1. NaCl-type NaBr, -2.4% biaxial strain in the (001) plane: GGA-PBEsol volume 25.1 Å³/atom [measured: unstrained NaBr (Fm-3m): volume = 26.64 Å³/atom (diffraction)]
2. Pb₃CdTe₄ (Imma, No. 74), -1.6% biaxial strain in the (100) plane: DFT-LDA volume 29.8 Å³/atom
3. Ca₂TiMnO₆ (Fm3̄m, No. 225): GGA-PBEsol (remark: not the ground state) volume 10.7 Å³/atom
4. L12 Pt₃Cd: PET-OMAD-S (machine-learned potential) volume 15.7 Å³/atom
5. GeSi11 (C222): PET-OMat-S (machine-learned potential) volume 15.6 Å³/atom
6. Mg₃ZnO₄ (Cmmm, No. 65): GGA-PBEsol volume 9.4 Å³/atom
7. NaLiClI (R3m), at 1 GPa: DFT-LDA volume 22.0 Å³/atom
8. Ge₂Si₃C₃Sn₂ (P3m1, No. 156): MACE-MPA-0 (machine-learned potential) volume 17.1 Å³/atom
9. HfPtSe4 (P2/m): vdW-DF-cx volume 22.9 Å³/atom
10. Hg₂SeTe (R3m, No. 160): GGA-PBE volume 33.7 Å³/atom
11. Hf2Sn2S7Te (Cm), at 4 GPa: rev-vdW-DF2 volume 22.6 Å³/atom
12. Fe₅Ni (Cmmm, No. 65): EAM (force field) volume 11.4 Å³/atom
13. Mn₂HgS₃ (P3m1, No. 156): MACE-MPA-0 (machine-learned potential) volume 24.0 Å³/atom
14. Sn2GeSi (R3m): GFN1-xTB (tight binding) volume 27.8 Å³/atom
15. Ca₂BiTaO₆ (I4/m, No. 87), at 10 GPa: MACE-MPA-0 (machine-learned potential) volume 13.6 Å³/atom
16. La₂RuAlO₆ (P4/mmm, No. 123), at 4 GPa: MACE-MPA-0 (machine-learned potential) volume 11.6 Å³/atom
17. TaNbC₂ (P6̄m2, No. 187): RPBE volume 11.4 Å³/atom
18. Li₃Ni₃AgO₈ (R3̄m, No. 166): PET-OMat-S (machine-learned potential) volume 9.8 Å³/atom
19. SnGe (P6₃/mmc, No. 194): GGA-PBEsol volume 23.7 Å³/atom
20. VHfSi₂ (Pmmm, No. 47): PET-MAD-S 1.6 (machine-learned potential) volume 15.1 Å³/atom
21. HfTiSi₂O₈ (I4̄m2, No. 119): GGA-PBE volume 10.5 Å³/atom
22. In₃Ga₃N₄As₂ (P3m1, No. 156): PET-OMAD-S (machine-learned potential) volume 16.9 Å³/atom
23. ZrSiO₄ (Cmmm, No. 65): r2SCAN+D3(BJ) volume 10.2 Å³/atom [measured: ZrSiO4 (I41/amd): volume = 10.97 Å³/atom (diffraction)]
24. Zn₄TeSSe₂ (P3m1, No. 156), -2% biaxial strain in the (0001) plane: Stillinger-Weber (force field) volume 23.2 Å³/atom
25. Mn₄ZnO₈ (C2/m, No. 12), +0.8% biaxial strain in the (001) plane: GGA-PBE volume 11.5 Å³/atom
26. HfZr2CN2 (P3m1): PET-OMat-S (machine-learned potential) volume 12.3 Å³/atom
27. AgAl₃ (C2/m, No. 12), +0.8% biaxial strain in the (001) plane: SevenNet-l3i5 (machine-learned potential) volume 16.9 Å³/atom
28. Sr2TiNbO6 (P4/mmm), -2.4% biaxial strain in the (110) plane: GGA-PBEsol volume 12.1 Å³/atom
29. Na2MgGeO4 (C2/m), -3% biaxial strain in the (001) plane: GGA-PBEsol volume 9.8 Å³/atom
30. cuprokalininite (CuCr₂S₄): GGA-PBEsol volume 16.3 Å³/atom [measured: volume = 16.86 Å³/atom (diffraction)]
31. MoSSe (P3m1, No. 156): GFN1-xTB (tight binding) (remark: doubtful: it relaxed to a cell whose proportions differ from the given one's by over 8%) volume 19.0 Å³/atom
32. MgFe₂O₄ (I4₁/amd, No. 141), +1.6% biaxial strain in the (100) plane: rigid-ion Morse (force field) volume 10.5 Å³/atom [measured: unstrained MgFe2O4 (P4122): volume = 9.98 Å³/atom (diffraction)]